First-principles data

rock-salt InSb (Fm-3m) by LDA (remark: without LO-TO splitting) → ω_max(Γ) 109 1/cm; vs lab value: InSb (F-43m): highest zone-centre phonon 179.5 cm⁻¹ (300 K, THz-TDS and far-FTIR reflectivity)
ScLaCoO4 (No. 107) by CHGNet 0.3.0 (machine-learned potential) (remark: without LO-TO splitting) → ω_max(Γ) 825 1/cm
Ga3AsSb2 (No. 119), +2.4% uniaxial strain along [001] by GGA-PBEsol (remark: without LO-TO splitting) → ω_max(Γ) 236 1/cm
Nb2LiNaO6 (No. 146) by GGA-PBE (remark: without LO-TO splitting) → ω_max(Γ) 873 1/cm
SiSn (Pmma) by GGA-PBEsol (remark: without LO-TO splitting) → ω_max(Γ) 411 1/cm
TiCoLa2S6 (No. 123) by MACE-MPA-0 (machine-learned potential) (remark: without LO-TO splitting) → ω_max(Γ) 388 1/cm
WMoSe4, sheet by GGA-PBE (remark: without LO-TO splitting) → ω_max(Γ) 331 1/cm
NbTiMo2N4 (No. 47) by MACE-MPA-0 (machine-learned potential) (remark: without LO-TO splitting) → ω_max(Γ) 434 1/cm
TiHfO4 (No. 119), -1.6% biaxial strain in the (001) plane by MACE-MPA-0 (machine-learned potential) (remark: without LO-TO splitting) → ω_max(Γ) 647 1/cm
GaInCu2O4 (No. 164) by GGA-PBEsol (remark: without LO-TO splitting) → ω_max(Γ) 723 1/cm
arsenolamprite (As), at 0.5 GPa by PBE+D3(BJ) (remark: without LO-TO splitting) → ω_max(Γ) 252 1/cm; vs lab value: As (orthorhombic black-phosphorus type, Cmce) at ambient pressure: highest zone-centre phonon 257.9 cm⁻¹ (polarised Raman spectroscopy)
AlInAsSb (No. 156), +0.5% uniaxial strain along [11-20] by PET-OMat-S+D3(BJ) (machine-learned potential) (remark: without LO-TO splitting) → ω_max(Γ) 300 1/cm
rock-salt AgCl (Fm-3m), +1.6% biaxial strain in the (111) plane by PBE+D3(BJ) (remark: without LO-TO splitting) → ω_max(Γ) 119 1/cm; vs lab value: unstrained AgCl (Fm-3m): highest zone-centre phonon 119 cm⁻¹ (25 K, far-infrared reflection)
In3Fe6LiSb3 (No. 187) by SevenNet-0 (machine-learned potential) (remark: without LO-TO splitting) → ω_max(Γ) 283 1/cm
Cd3Se2Te (P3m1), +2% biaxial strain in the (0001) plane by bond-order (force field) (remark: without LO-TO splitting) → ω_max(Γ) 213 1/cm
AlCuC2O6 (No. 148) by MACE-MPA-0 (machine-learned potential) (remark: without LO-TO splitting) → ω_max(Γ) 1356 1/cm